KAgSbCl₆ (space group C2, no. 5) / HSE06 (remark: doubtful: the average over energy may be far from the value at the Fermi level itself, and can even change the other way) / density of states within about 0.2 eV of the Fermi level 0.596 states/eV per atom
MgSe₂ (space group Pnnm, no. 58) / PET-OMat-S (machine-learned potential) / volume 24 Å³ per atom
InTaO₄ (indium tantalate) (space group C2/m, no. 12) / r²SCAN+D3(BJ) / lowest optical phonon at the zone centre (negative if imaginary) 29.14 cm⁻¹ / mean electronic relative permittivity 3.762 / long-wavelength refractive index (mean over directions) 1.940
2H delafossite InCuO₂ / SCAN+rVV10 / volume 14 Å³ per atom [measured: InCuO2 (R-3m): volume = 13.60 Å³/atom (diffraction)]
SnO2 (space group C2/m) / r2SCAN (remark: without LO-TO splitting) / highest zone-center phonon frequency 756 cm⁻¹ [measured: SnO2 (rutile, P42/mnm): highest zone-centre phonon = 779.5 cm⁻¹ (powder, 80 K, Raman spectroscopy)]
LaYPd₂ (space group Amm2, no. 38) / WC / density of states within about 0.2 eV of the Fermi level 0.676 states/eV per atom / mean Fermi velocity 4.397 10⁵ m/s
ZnSnP₂ (zinc tin phosphide) (space group P4̄m2, no. 115), +2% (001) biaxial strain / r2SCAN / volume 23 Å³ per atom
CdHgSTe (space group Cm, no. 8) / PET-OMat-S (machine-learned potential) / volume 31 Å³ per atom
Cd6S5Se (space group Pmm2) / r2SCAN / volume 26 Å³ per atom
CsLiCdO₂ (space group C2/m, no. 12) / PBEsol / static dielectric constant 11
LaCo₂B₂ (space group I4/mmm, no. 139), under 3 GPa pressure / r2SCAN / resistivity from phonons at 300 K (in the basal plane) 25.07 μΩ cm / resistivity from phonons at 300 K (along c) 17.15 μΩ cm / electron-phonon coupling constant λ 0.333 / electrons' mean free path at 300 K 7.278 nm [measured: LaCo2B2 (I4/mmm) at ambient pressure: resistivity = 70 μΩ cm (polycrystal, 300 K, DC four-probe)]
SrPtZn (space group P4/nmm, no. 129) / LDA (remark: doubtful: it includes the strain energy of another functional's geometry) / formation energy -0.6 eV per atom
CO₂ (carbon dioxide) (space group Pa3̄, no. 205), under 4 GPa pressure / DD-RSH-CAM / computed smallest direct gap 12.44 eV
TiMoC (space group R3̄m, no. 166) / PBEsol / lowest optical phonon at the zone centre (negative if imaginary) 60.33 cm⁻¹
GdInAl₃ (space group I4mm, no. 107) / HSE06 (remark: not the ground state) / density of states within about 0.2 eV of the Fermi level 0.453 states/eV per atom / spin polarisation near the Fermi level -1.83 % / elastic constant C11 67.16 GPa / elastic constant C12 70.83 GPa / elastic constant C13 59.75 GPa / elastic constant C33 96.90 GPa
L21 MnPd₂In, +1.5% equibiaxial strain in (001), other strain components zero / MACE-MPA-0 (machine-learned potential) (remark: without LO-TO splitting) / highest zone-center phonon frequency 148 cm⁻¹
ZrPd₃Au₂ (space group Cmmm, no. 65), +2% (001) biaxial strain / MACE-MPA-0 (machine-learned potential) (remark: without LO-TO splitting) / highest zone-center phonon frequency 173 cm⁻¹
Pb₂ZrTiO₆ (PZT 50/50) (space group Cm, no. 8), -3% (010) biaxial strain / r2SCAN / energy relative to the unstrained cell 19.43 meV/atom / mean in-plane stress, positive in tension -7.886 GPa
Sc2HfNbGe2 (space group P-4m2) / MACE-MPA-0 (machine-learned potential) / shear modulus (Hill average) 43.69 GPa / Young's modulus (Hill average) 114.3 GPa / elastic constant C11 144.5 GPa / elastic constant C12 120.6 GPa / elastic constant C13 53.71 GPa / elastic constant C33 156.6 GPa
Pb₇CdTe₈ (space group Pmmm, no. 47) / PBEsol / bulk modulus 46 GPa
GaSnSb (space group P3̄m1, no. 164), -3% axial strain in the [11̄00] direction / HSE06 / energy relative to the unstrained cell 6.511 meV/atom / uniaxial stress, positive in tension -2.220 GPa
CoSiO₃ (cobalt metasilicate) (space group Pmma, no. 51) / B1WC / net magnetic moment 0.6 μB per atom
SiCO₄ (space group C222₁, no. 20) / PBEsol / mean distance from C to its 4 nearest neighbours 1.386 Å
Sc₄O₂SbTe (space group P6̄m2, no. 187) / PBEsol / density of states within about 0.2 eV of the Fermi level 0.437 states/eV per atom / shear modulus (Hill average) 50.35 GPa / Young's modulus (Hill average) 131.4 GPa / elastic constant C11 149.9 GPa / elastic constant C12 91.12 GPa / elastic constant C13 83.34 GPa